Computed values

Task: estimate the r²SCAN result for SrTcO3 (I4/mcm).
Answer: net magnetic moment μ 0.00 μB per atom

Q: What does HSE06 give for TaRhHg₂O₆ (R3̄, No. 148)?
A: The computed direct gap E_g^dir is 2.92 eV.

Task: estimate the vdW-DF3-opt2 result for TlOBr (R-3m).
Answer: net magnetic moment μ 0.00 μB per atom

As measured, AlKH4 (I41/a) has a volume of 15.62 Å³/atom (diffraction).
Q: What does HSE06 give for AlKH₄ (F4̄3m, No. 216)?
A: The average volume per atom is 17.8 Å3/atom.

Q: What does r2SCAN+rVV10 give for PtAs2 (Pa-3)?
A: The modulus of elasticity in shear is 101 GPa and the elastic modulus (E) is 251 GPa.

Q: What does r²SCAN give for OsUSi (P6₃/mmc, No. 194)?
A: The formation enthalpy is -0.49 eV atom⁻¹.

Q: What does r2SCAN+U give for Al₃CoO₆ (R3, No. 146)?
A: The formation enthalpy is -2.83 eV atom⁻¹.

Task: estimate the r2SCAN+U result for VBaNaO₄ (P3̄m1, No. 164).
Answer: computed direct gap E_g^dir 4.23 eV

Task: estimate the r2SCAN+U result for CoNi₄O₈ (C2/m, No. 12).
Answer: computed direct gap E_g^dir 1.32 eV

In the lab, W0.50Ta0.50Se2 (alloy, CdCl2 type, R-3m) shows a density of 8.999 g/cm³ (powder, X-ray density).
Q: What does r2SCAN+rVV10 give for TaWSe4 (Pmma)?
A: The calculated density is 8.79 g/cm³, the energy relative to competing phases is 16 meV per atom, the cohesive energy of the solid is 5.35 eV atom⁻¹ and the density of states at the Fermi level is 0.39 per eV per atom.

Q: What does r2SCAN+rVV10 give for TiAlLiO₄ (Pmc2₁, No. 26)?
A: The K_0 is 181 GPa.

Q: What does r2SCAN+U give for Cs3Co2O5 (P21)?
A: The formation enthalpy is -1.37 eV atom⁻¹.

Task: estimate the r²SCAN result for CoAgTl₂F₆ (Fm3̄m, No. 225).
Answer: net magnetic moment μ 0.00 μB per atom

Task: estimate the PBE result for MgZn2-type Be₂Cr.
Answer: average volume per atom 9.0 Å3/atom

Q: What does r2SCAN+rVV10 give for TlAgCdSe2 (Pnma)?
A: The calculated density is 7.28 g/cm³ and the cohesive energy of the solid is 2.87 eV atom⁻¹.

Q: What does HSE06 give for NaLu2HF6 (C2/m)?
A: The average volume per atom is 12.7 Å3/atom.

Task: estimate the r²SCAN result for V₂TiSi₆ (C222, No. 21).
Answer: modulus of elasticity in shear 151.2 GPa and elastic modulus (E) 352 GPa

Task: estimate the r²SCAN result for BeCaLi₂F₆ (Cmc2₁, No. 36).
Answer: calculated density 2.79 g/cm³, energy relative to competing phases 52 meV per atom and cohesive energy of the solid 4.98 eV atom⁻¹

Q: What does r2SCAN+rVV10 give for CuK₂As (Cmcm, No. 63)?
A: The average volume per atom is 27.1 Å3/atom.

Task: estimate the r²SCAN result for MoRhGeAs (Pmn21).
Answer: average volume per atom 16.1 Å3/atom

Task: estimate the G0W0 from r2SCAN result for Ac₂Rb₂SeS₃ (Pm, No. 6).
Answer: computed difference between the direct and fundamental G0W0 band gaps without excitonic effects 0.00 eV

Task: estimate the r²SCAN result for Ru₃Pa₃Th₄ (P6₃mc, No. 186).
Answer: computed band-gap energy 0.00 eV

Q: What does r²SCAN give for NbLi₄RbO₅ (P1̄, No. 2)?
A: The net magnetic moment μ is 0.00 μB per atom.

Task: estimate the r²SCAN result for AgSO₃F (P2₁, No. 4).
Answer: calculated density 4.07 g/cm³, energy relative to competing phases 18 meV per atom and cohesive energy of the solid 3.81 eV atom⁻¹